First-principles data

With DFT-LDA, we obtain for Pb4CdS3Se2 (I4mm) an atomic volume of 25 Å^3/atom.

Calculations on ScAlB4 (P6/mmm) (2 + 2 superlattice) with r2SCAN+D3(BJ) yield an atomic volume of 9 Å^3/atom.

With PET-OMat-S (machine-learned potential), we obtain for ZrTiTa2Mo6 (Amm2) an atomic volume of 17 Å^3/atom.

Calculations on SrHgSn (P63mc) with PET-MAD-S 1.6 (machine-learned potential) yield an atomic volume of 29 Å^3/atom.

With GGA-PBEsol, we obtain for B4N3P (Cm) ((001) biaxial strain, ε = -0.5%) an atomic volume of 7 Å^3/atom.

Calculations on MoPt (Pmma) (+1% uniaxial strain along [001]) with GGA-PBEsol yield an atomic volume of 15 Å^3/atom.

Calculations on Rb2ZrClI3Br2 (Cm) (under uniaxial strain of +2% in the [001] direction) with PET-OMat-S (machine-learned potential) yield an atomic volume of 42 Å^3/atom.

Calculations on FeCoGe4 (Cmmm) with HSE06 hybrid DFT (remark: doubtful) yield an atomic volume of 17 Å^3/atom.

With LAK, we obtain for B2 ZnMn (Pm-3m) an atomic volume of 15 Å^3/atom. Experimentally, it has a volume of 14.47 Å³/atom (diffraction).

With r2SCAN meta-GGA, we obtain for ordered Sn0.25Si0.75 (P-3m1) (under uniaxial strain of +1.5% in the [0001] direction) an atomic volume of 24 Å^3/atom.

With DFT-LDA, we obtain for Ag2CuAsTe4 (I-4) an atomic volume of 29 Å^3/atom.

With r2SCAN meta-GGA, we obtain for Sn2GeSi6C (Cm) an atomic volume of 21 Å^3/atom.

Calculations on PbSnO3 (C2/m) with r2SCAN+rVV10 yield an atomic volume of 15 Å^3/atom. As measured, PbSnO3 (Fd-3m) has a volume of 15.39 Å³/atom (diffraction).

Calculations on L12 Ni3Ge (under uniaxial strain of -0.8% in the [111] direction) with HSE06 hybrid DFT yield an atomic volume of 11 Å^3/atom.

With r2SCAN meta-GGA, we obtain for Cd2Zn5Se7 (R3m) an atomic volume of 24 Å^3/atom.

With PET-OMat-S (machine-learned potential), we obtain for Ag2ZnSnS4 (Pc) an atomic volume of 24 Å^3/atom.

With r2SCAN meta-GGA, we obtain for Mg3N2 (P63/mmc) an atomic volume of 12 Å^3/atom.

With r2SCAN meta-GGA, we obtain for Ti3Si (Pm-3m) an atomic volume of 16 Å^3/atom.

Calculations on RhBiSe (P213) (at 10 GPa) with DFT-LDA yield an atomic volume of 19 Å^3/atom.

Calculations on SrPtCuZn (R3m) with GGA-PBEsol yield an atomic volume of 21 Å^3/atom.

With r2SCAN meta-GGA, we obtain for ordered Mg0.5Zn0.5Te (Pmc21) ((100) biaxial strain, ε = +1.2%) an atomic volume of 32 Å^3/atom.

Calculations on Ta2O5 (Cmmm) ((001) biaxial strain, ε = +1%) with GGA-PBEsol yield an atomic volume of 14 Å^3/atom. Experiment gives unstrained Ta2O5 (Pmmm) a volume of 12.73 Å³/atom (diffraction).

With CHGNet 0.3.0 (machine-learned potential), we obtain for TiSe (P-6m2) an atomic volume of 17 Å^3/atom. In experiments on TiSe (P63/mmc), the volume is 17.06 Å³/atom (diffraction).

Calculations on Mg4VPAs6 (Cm) with r2SCAN meta-GGA yield an atomic volume of 25 Å^3/atom.